Computed values

At the AM05 level, La2CuZnN (space group P4/mmm) shows a DOS near E_F (about ±0.4 eV) of 0.620 states/eV per atom.
According to HSE06, AlB2-type MnB₂ (space group P6/mmm, No. 191) (uniaxially strained by +1.5% along [11̄00], zero transverse strain) has a DOS near E_F (about ±0.4 eV) of 0.088 states/eV per atom, a highest Γ-point phonon frequency of the simulation cell of 915.9 1/cm, a maximum atom-resolved spin moment of 3.648 μ_B, a strain energy of 2.836 meV/atom and a tension-positive uniaxial stress of 7.305 GPa. In experiments on unstrained MnB2 (P6/mmm), the ordered moment is 2.6 μB (powder, for Mn, neutron diffraction).
According to HISS, Zr2TiNbGe2 (space group P-4m2) has a DOS near E_F (about ±0.4 eV) of 0.396 states/eV per atom and a highest Γ-point phonon frequency of the simulation cell of 348.9 1/cm.
According to optPBE-vdW, TiZr (space group P3̄m1, No. 164) ((2,2) superlattice) has a DOS near E_F (about ±0.4 eV) of 1.363 states/eV per atom.
According to r²SCAN, Co₂SrGe₂ (space group Fmmm, No. 69) has a DOS near E_F (about ±0.4 eV) of 0.484 states/eV per atom and a highest Γ-point phonon frequency of the simulation cell of 298.8 1/cm.
According to LDA, Mn₄Fe (space group I4/m, No. 87) (at 4 GPa) has a DOS near E_F (about ±0.4 eV) of 1.176 states/eV per atom and a maximum atom-resolved spin moment of 1.614 μ_B.
At the SCAN level, Al₉LaSr₂ (space group R3̄m, No. 166) (lattice fixed to that of Ca₂LaAl₉) shows a DOS near E_F (about ±0.4 eV) of 0.422 states/eV per atom.
According to r²SCAN, YLa₄Si₂O₁₂ (space group Cm, No. 8) has a DOS near E_F (about ±0.4 eV) of 0.566 states/eV per atom and a highest Γ-point phonon frequency of the simulation cell of 704.6 1/cm.
According to HSE06, Sn₄Cd₃ZnBa₄ (space group Imm2, No. 44) has a DOS near E_F (about ±0.4 eV) of 0.217 states/eV per atom.
At the WC+SOC level, TiTe2 (space group Fd-3m) shows a DOS near E_F (about ±0.4 eV) of 0.599 states/eV per atom.
At the HSE06 level, Ga₅InN₄As₂ (space group P1, No. 1) shows a DOS near E_F (about ±0.4 eV) of 0.030 states/eV per atom and a formation energy referenced to the Imm2 phases of In₃N₂As and Ga₃N₂As of 4.498 meV/atom.
According to optB88-vdW, In₃Ni₃Rh₃ScY₂ (space group Imm2, No. 44) ((010) plane strained biaxially by +1%, remaining dimensions unchanged) has a DOS near E_F (about ±0.4 eV) of 0.677 states/eV per atom.
At the r²SCAN+SOC level, Pt₄ZnNb₃ (space group I4/mmm, No. 139) shows a DOS near E_F (about ±0.4 eV) of 0.641 states/eV per atom and a formation energy referenced to the P4/mmm phases of NbPt and ZnPt of 125.7 meV/atom.
At the LDA level, PtSn₂NbSe₈ (space group P2/m, No. 10) (lattice fixed to that of NbSn₂PtS₈) shows a DOS near E_F (about ±0.4 eV) of 0.426 states/eV per atom.
According to HSEsol, LiSe₈ (space group C2/m, No. 12) has a DOS near E_F (about ±0.4 eV) of 0.249 states/eV per atom.
At the PBEsol level, V₄WTa₃Ge₄ (space group I4mm, No. 107) shows a DOS near E_F (about ±0.4 eV) of 0.624 states/eV per atom and a highest Γ-point phonon frequency of the simulation cell of 327.4 1/cm.
According to PBEsol, WCr₂ (space group Fmmm, No. 69) has a DOS near E_F (about ±0.4 eV) of 0.724 states/eV per atom and a highest Γ-point phonon frequency of the simulation cell of 347.4 1/cm.
At the LDA level, MnMgO₂ (space group P4/mmm, No. 123) (remark: not the ground state) shows a DOS near E_F (about ±0.4 eV) of 0.347 states/eV per atom, a spin polarization around the Fermi energy of -8.33 %, a highest Γ-point phonon frequency of the simulation cell of 511.6 1/cm and a maximum atom-resolved spin moment of 3.594 μ_B.
At the HSE06 level, VTa₂N₃ (space group P6₃/mmc, No. 194) shows a DOS near E_F (about ±0.4 eV) of 0.253 states/eV per atom.
At the HSE06 level, TiAu4 (space group I4/m) shows a DOS near E_F (about ±0.4 eV) of 0.468 states/eV per atom.
According to PBEsol, monoclinic wolframite-type WCuO₄ (space group P2/c, No. 13) (under biaxial strain of +1% in the (010) plane) (remark: not the ground state; doubtful: two programs disagree under PBEsol) has a DOS near E_F (about ±0.4 eV) of 0.306 states/eV per atom, a spin polarization around the Fermi energy of -36.86 % and an average in-plane normal stress (+ tensile, − compressive) of 1.665 GPa.
At the r²SCAN-L level, GeTiS₂Se₂ (space group P3m1, No. 156) shows a DOS near E_F (about ±0.4 eV) of 0.229 states/eV per atom.
According to OFR2, ScLu₃B₈ (space group P6/mmm, No. 191) (under biaxial strain of +1% in the (112̄0) plane) has a DOS near E_F (about ±0.4 eV) of 0.284 states/eV per atom, a strain energy of 2.672 meV/atom and an average in-plane normal stress (+ tensile, − compressive) of 4.424 GPa.
According to SOGGA, CuPdBa₂P₂ (space group Amm2, No. 38) (remark: doubtful) has a DOS near E_F (about ±0.4 eV) of 0.338 states/eV per atom.
At the PBEsol+SOC level, Cu₆SiO₈ (space group F4̄3m, No. 216) shows a DOS near E_F (about ±0.4 eV) of 0.554 states/eV per atom, a maximum atom-resolved spin moment of 0.454 μ_B and a maximum absolute local orbital moment of 0.068 μ_B.
At the r²SCAN level, AuRh₂La₂ (space group P2/m, No. 10) shows a DOS near E_F (about ±0.4 eV) of 0.613 states/eV per atom.
According to PBEsol, MoPd2Ir (space group Cmcm) has a DOS near E_F (about ±0.4 eV) of 0.841 states/eV per atom, a VRH shear modulus G of 100.9 GPa, a Young's modulus (Voigt–Reuss–Hill average) of 269.6 GPa, a highest Γ-point phonon frequency of the simulation cell of 232.4 1/cm, a formation energy referenced to the P63/mmc phases of MoIr₃ and MoPd₃ of 50.64 meV/atom and a Hill-averaged Poisson ratio of 0.336.
According to rVV10, CdLaSi (space group Cmcm, No. 63) has a DOS near E_F (about ±0.4 eV) of 0.635 states/eV per atom.
At the PBEsol level, Zr3Ti3Mn2CoPd3 (space group Cmm2) (remark: doubtful: it relaxed to a cell whose proportions differ from the given one's by over 8%) shows a DOS near E_F (about ±0.4 eV) of 0.904 states/eV per atom, a VRH shear modulus G of 42.86 GPa, a Young's modulus (Voigt–Reuss–Hill average) of 118.5 GPa, a highest Γ-point phonon frequency of the simulation cell of 287.3 1/cm, a formation energy referenced to the P4mm phases of ZrTiCoPd and ZrTiMnPd of 8.617 meV/atom and a Hill-averaged Poisson ratio of 0.382.
According to OFR2, Ni₃Ta₄ (space group P6/mmm, No. 191) has a DOS near E_F (about ±0.4 eV) of 0.904 states/eV per atom.
At the AM05 level, SnCa₈GeP₂ (space group I4/mmm, No. 139) shows a DOS near E_F (about ±0.4 eV) of 0.392 states/eV per atom.
At the r²SCAN level, Al₄AuAg₃ (space group I4mm, No. 107) shows a DOS near E_F (about ±0.4 eV) of 0.236 states/eV per atom and a highest Γ-point phonon frequency of the simulation cell of 308.5 1/cm.